Simulation summary

PBEsol run on WTeO6 (P4mm) finished: volume = 13.6 Å³ per atom
PBE run on Pd3IrSi4 (Pm) finished: volume = 14.9 Å³ per atom
rigid-ion Morse (force field) run on Ti3SrBa2O9 (P4mm), +2.4% biaxial strain in the (001) plane (remark: doubtful) finished: volume = 12.9 Å³ per atom
r²SCAN run on GaAlN2 (P3m1), +3% uniaxial strain along [0001] finished: volume = 11.1 Å³ per atom
PBE+D3(BJ) run on corundum-type In2O3, -1% biaxial strain in the (11-20) plane finished: volume = 13.1 Å³ per atom [measured: unstrained In2O3 (R-3c): volume = 12.61 Å³/atom (diffraction)]
LAK run on Zn2CdO3 (R3), at 5 GPa finished: volume = 13.3 Å³ per atom
r2SCAN+D3(BJ) run on w-InN finished: volume = 15.5 Å³ per atom [measured: volume = 15.39 Å³/atom (diffraction)]
PBE+D3 run on AlGaPSb (Pmm2) finished: volume = 24.9 Å³ per atom
PBE+D3(BJ) run on Sn4Se3S5 (Cm), +1.5% biaxial strain in the (001) plane finished: volume = 24.0 Å³ per atom
PBE+D3(BJ) run on GaInSbAs (P3m1) finished: volume = 28.8 Å³ per atom
PET-MAD-S 1.6 (machine-learned potential) run on NaLaSn2O6 (Fm-3m), at 12 GPa finished: volume = 12.3 Å³ per atom
SevenNet-0 (machine-learned potential) run on Cd6S2SeTe3 (Cm) finished: volume = 31.6 Å³ per atom
PET-MAD-S 1.6 (machine-learned potential) run on rocksalt SrS (Fm-3m) finished: volume = 27.7 Å³ per atom [measured: volume = 27.26 Å³/atom (diffraction)]
r²SCAN run on Mg3CdS3Te (P3m1), -1% biaxial strain in the (0001) plane finished: volume = 25.5 Å³ per atom
PBEsol run on VTaIn2O8 (Amm2), -2.4% uniaxial strain along [010] finished: volume = 14.2 Å³ per atom
r2SCAN+D3(BJ) run on alpha-ZrNBr, -1.6% biaxial strain in the (001) plane finished: volume = 21.1 Å³ per atom [measured: unstrained ZrNBr (Pmmn): volume = 21.37 Å³/atom (diffraction)]
PBEsol run on hexagonal LiO (P63/mmc), +1% uniaxial strain along [11-20] finished: volume = 8.0 Å³ per atom [measured: unstrained LiO (P63/mmc): volume = 8.47 Å³/atom (diffraction)]
MACE-MPA-0 (machine-learned potential) run on TiNbN2 (I41/amd) finished: volume = 10.2 Å³ per atom
PBEsol run on Ta5Ge3 (I4/mcm), +3.6% biaxial strain in the (001) plane finished: volume = 17.0 Å³ per atom
MEAM (force field) run on Fe3Mn2 (Fmmm), -1.2% biaxial strain in the (001) plane finished: volume = 11.8 Å³ per atom
LDA run on HgCuAg2As2S6 (P1) finished: volume = 19.1 Å³ per atom
rigid-ion Morse (force field) run on Zr3GeO8 (P-43m) finished: volume = 11.0 Å³ per atom [measured: Zr3GeO8 (I-42m): volume = 10.91 Å³/atom (diffraction)]
PBEsol run on ZnS (P63mc), -1.6% biaxial strain in the (0001) plane finished: volume = 18.8 Å³ per atom [measured: unstrained ZnS (16-layer polytype, P63mc): volume = 19.78 Å³/atom (diffraction)]
PBEsol run on Al2PbSnO6 (Pmm2) finished: volume = 17.7 Å³ per atom